NbAu2 (P6/mmm): theory against experiment

### Lattice constant c
| source | value | notes |
|---|---|---|
| lab | 2.72 Å | diffraction |
| lab | 2.73 Å | diffraction |
| AM05 | 2.724 Å | calculated |
| DFT-LDA | 2.708 Å | calculated |
| optB88-vdW | 2.763 Å | calculated |
| PBE0 | 2.722 Å | calculated |
| DFT (PBE) | 2.764 Å | calculated |
| DFT (PBEsol) | 2.728 Å | calculated |
| HSE06+D3 | 2.686 Å | calculated |
| HSEsol | 2.703 Å | calculated |
| vdW-DF2 | 2.847 Å | calculated |
| vdW-DF-cx | 2.733 Å | calculated |
| rev-vdW-DF2 | 2.748 Å | calculated |
| r2SCAN meta-GGA | 2.743 Å | calculated |
| HSE06 hybrid DFT | 2.723 Å | calculated |
| revPBE | 2.776 Å | calculated |

### Lattice constant a
| source | value | notes |
|---|---|---|
| lab | 4.61 Å | diffraction |
| lab | 4.63 Å | diffraction |
| optB88-vdW | 4.691 Å | calculated |
| r²SCAN+D4 | 4.649 Å | calculated |
| DFT (PBE) | 4.689 Å | calculated |
| revTPSS | 4.623 Å | calculated |
| PBE+D3 | 4.633 Å | calculated |
| BLYP | 4.787 Å | calculated |
| vdW-DF-cx | 4.631 Å | calculated |
| HSE06 hybrid DFT | 4.648 Å | calculated |
| DFT (PBEsol) | 4.622 Å | calculated |
| PBE0 | 4.661 Å | calculated |
| rev-vdW-DF2 | 4.66 Å | calculated |
| r²SCAN+rVV10 | 4.642 Å | calculated |
| r2SCAN meta-GGA | 4.661 Å | calculated |
| DFT-LDA | 4.589 Å | calculated |

### Volume
| source | value | notes |
|---|---|---|
| lab | 16.89 Å³/atom | diffraction |
| lab | 16.69 Å³/atom | diffraction |
| r²SCAN-L | 17.57 Å³/atom | calculated |
| B3LYP | 17.98 Å³/atom | calculated |
| PBE0 | 17.07 Å³/atom | calculated |
| DFT (PBE) | 17.54 Å³/atom | calculated |
| rMS-RPBEl | 16.95 Å³/atom | calculated |
| PET-OMAD-S (machine-learned potential) | 16.79 Å³/atom | calculated |
| vdW-DF-cx | 16.92 Å³/atom | calculated |
| vdW-DF3-opt2 | 17.17 Å³/atom | calculated |
| AM05+SOC | 16.64 Å³/atom | calculated |
| r2SCAN meta-GGA | 17.21 Å³/atom | calculated |
| MS2 | 16.81 Å³/atom | calculated |
| DFT (PBEsol) | 16.83 Å³/atom | calculated |
| r²SCAN+SOC | 17.1 Å³/atom | calculated |
| HSE06 hybrid DFT | 17.06 Å³/atom | calculated |